DFT results

TiPt₃Al₅ in Imm2
functional: DFT (LDA)
density of states within about 0.2 eV of the Fermi level: 0.598 states/eV per atom

Mg₃Zn₅S₆Te₂ in P3m1
functional: DFT-r2SCAN
density: 3.831 g/cm³
mean distance to the nearest neighbour: 2.402 Å
lattice constant a: 4.022 Å
lattice constant c: 26.21 Å
mean distance from the Mg site to its 4 nearest neighbours: 2.480 Å

VZrS₄ in I4̄
functional: DFT-HSE06
magnetic moment: 0.17 μB per atom

Ag2ZnSiSSe3 in Cm, +1.2% biaxial strain in the (001) plane
functional: evGW0@r2SCAN
calculated smallest direct gap: 1.873 eV

BaTiP₂ in R3̄m
functional: SCAN+rVV10
calculated band gap: 0.00 eV

C₁₃H₁₁Br₂N₂Sb in Cm, (001) biaxial strain, ε = +1%
functional: DFT-HSE06
calculated smallest direct gap: 3.005 eV
energy relative to the unstrained cell: 0.159 meV/atom
mean in-plane stress, positive in tension: 0.074 GPa

Ba5Zn6 in P-6m2
functional: DFT-HSE06
bulk modulus: 21 GPa

Ir5Cu2Ni in R-3m
functional: MACE-MPA-0 (machine-learned potential)
lowest optical phonon at the zone centre (negative if imaginary): 30.05 cm⁻¹

CaGd₃Cd₁₂ in P6̄m2
functional: PET-OMat-S (machine-learned potential)
remark: without LO-TO splitting
highest zone-center phonon: 175 cm⁻¹

In3AlSb4 in P2/m
functional: DFT-PBEsol
volume: 26.5 Å³ per atom

PdAgZnCd in F4̄3m
functional: DFT-r2SCAN
elastic constant C44: 45.37 GPa
Poisson's ratio (Hill average): 0.430

Ba₅TaSb₃O₁₅ in P3m1
functional: MACE-MPA-0 (machine-learned potential)
bulk modulus: 107 GPa

antifluorite Mg₂Ge, uniaxial strain ε = -1% along [001]
functional: DFT-PBEsol
energy relative to the unstrained cell: 0.791 meV/atom
uniaxial stress, positive in tension: -1.052 GPa

MgLi₂SiS₄ in Aem2
functional: DFT-r2SCAN
remark: doubtful: it includes the strain energy of another functional's geometry
formation energy: -1.18 eV per atom

Ca₂Pd₆B in Fm3̄m
functional: DFT-HSE06
calculated band gap: 0.00 eV

Al₂PAs in P3̄m1
functional: GFN1-xTB (tight binding)
volume: 17.0 Å³ per atom

TaW₅Mo₄ in P4/mmm
functional: DFT-PBEsol
remark: doubtful: two programs disagree under PBEsol
refractive index at 589 nm: 3.826
extinction coefficient at 589 nm: 3.622
extinction coefficient at 193 nm: 3.265

rock-salt InAs in Fm-3m
functional: DFT-r2SCAN
volume: 23.0 Å³ per atom
measured: InAs (F-43m): volume = 27.79 Å³/atom (diffraction)

CH₂ClI in Pna2₁, ε_biax = +1% in the (001) plane, all other strains zero
functional: DFT (LDA)
hole mass (harmonic mean over directions): 3.029 m_e

TiRu4Al3 in Cmcm
functional: DFT-r2SCAN
density: 8.159 g/cm³
mean distance to the nearest neighbour: 2.594 Å
lattice constant a: 6.000 Å
lattice constant b: 12.00 Å
lattice constant c: 6.025 Å

weberite-type Na₂NiCrF₇
functional: PBE0
magnetic moment: 0.45 μB per atom

Sn₄Ge₂STe₅ in P3m1
functional: TASK
calculated smallest direct gap: 0.824 eV

InSc3O6 in Cm
functional: DFT-PBEsol
remark: without LO-TO splitting
highest zone-center phonon: 658 cm⁻¹

YLuCu2In4 in Amm2
functional: MACE-MPA-0 (machine-learned potential)
remark: without LO-TO splitting
highest zone-center phonon: 162 cm⁻¹

C₈H₆Te₂ in P2₁/c
functional: r2SCAN+D3(BJ)
density: 2.763 g/cm³
mean distance to the nearest neighbour: 1.242 Å
lattice constant a: 9.588 Å
lattice constant b: 5.877 Å
lattice constant c: 8.181 Å
β of the conventional cell: 111.3 °

stannite Ag2ZnSiSe4 in I-42m, -1% biaxial strain in the (001) plane
functional: DFT-r2SCAN
calculated band gap: 0.83 eV

PSnF₇ in P1̄
functional: GW (G₀W₀@PBEsol)
calculated smallest direct gap: 7.844 eV

CoTiCl₆ in R3̄
functional: DFT-PBEsol
largest spin moment on one atom: 2.368 μB

Ir₃Si in I4/mcm, ε_biax = +4.5% in the (001) plane, all other strains zero
functional: r2SCAN+rVV10
density of states within about 0.2 eV of the Fermi level: 0.727 states/eV per atom

Pb₂SnHgTe₄ in P2/m
functional: DFT-HSE06
remark: doubtful: it includes the strain energy of another functional's geometry
formation energy: -0.29 eV per atom

CeFe2Al3 in P6/mmm
functional: SevenNet-0 (machine-learned potential)
remark: not the ground state
volume: 16.3 Å³ per atom

Al₃Cu₃SeS₅ in P31m, at the lattice parameters of Sc₃Cu₃SeS₅
functional: DFT-HSE06
mean distance to the nearest neighbour: 2.337 Å
mean distance from the Al site to its 6 nearest neighbours: 2.543 Å